Simulation summary

orthorhombic Ir4AgCu (space group Amm2, orthorhombic) (uniaxial strain ∥ [010]: +2.4%, transverse dimensions constant) was studied in vdW-DF2, where its theoretical band gap equals 0.0 eV.
When unstrained CsPbCl3 (Pm-3m) is measured, the volume is 35.22 Å³/atom (diffraction). Within vdW-DF-C09, cubic CsPbCl3 (space group Pm-3m, cubic) ((001) biaxial strain, ε = -0.5%) is found to have a volume of 35 Å³/atom.